DFT results

PBE+D3(BJ) run on Li6S2HI (C2), under biaxial strain of +1.5% in the (001) plane finished: calculated band gap = 3.15 eV
GW (G0W0 from PBE) run on ordered Sn0.5Ge0.5Se (Pmn2_1) finished: calculated band gap = 0.69 eV
PBE0@PBE run on vacancy-ordered double perovskite Cs2PtCl6 (Fm-3m) finished: calculated band gap = 4.16 eV; vs experiment: optical gap = 2.16 eV (powder)
DFT (PBEsol) run on TiV2NbO8 (Immm), under +2.25% shear between [100] and [001] finished: calculated band gap = 0.00 eV
DFT (PBE) run on LaNdBi2 (R-3m), (0001) biaxial strain, ε_∥ = +3%, ε_⊥ = 0 finished: calculated band gap = 0.00 eV
hybrid DFT (HSE06) run on calcium hafnium sulfide (P3m1), fixed SrHfS3 cell finished: calculated band gap = 2.01 eV
hybrid DFT (HSE06) run on SrCaPbTiO6 (I-4), under biaxial strain of -0.75% in the (001) plane finished: calculated band gap = 3.22 eV
TPSS run on K4ZnP2 (C222_1) finished: calculated band gap = 1.36 eV
PBEsol0 run on ilmenite-type magnesium metastannate (R-3) finished: calculated band gap = 5.08 eV; vs experiment: MgSnO3 (phase not stated): optical gap = 3.38 eV (film, direct allowed, spray-deposited from 1:1 Mg:Sn solution, annealed at 500 C, Tauc plot)
DFT (PBE) run on cesium hexafluorozirconate (P-3m1) finished: calculated band gap = 7.10 eV
DFT (PBE) run on RuCo5 (Amm2), under biaxial strain of +1.5% in the (100) plane finished: calculated band gap = 0.00 eV
DFT (PBEsol) run on merenskyite (palladium ditelluride), under biaxial strain of +1.2% in the (0001) plane finished: calculated band gap = 0.00 eV; vs experiment: unstrained PdTe2 (C6, P-3m1): band gap = 0 eV (a metal, no gap)
DFT (PBEsol) run on PbSnZnTe3 (P3m1) finished: calculated band gap = 0.00 eV
GFN1-xTB (tight binding) run on NbW3S8, 2D sheet, uniaxial Δa/a_0 = -1.2%, with a the shortest lattice vector finished: calculated band gap = 0.00 eV
DFT (LDA) run on Sc3P2 (P4/m), (001) biaxial strain, ε_∥ = -1.5%, ε_⊥ = 0 finished: calculated band gap = 0.00 eV
DFT (PBEsol) run on Ni3Au3Sn2 (R-3m), (11-20) biaxial strain, ε_∥ = +1.5%, ε_⊥ = 0 finished: calculated band gap = 0.00 eV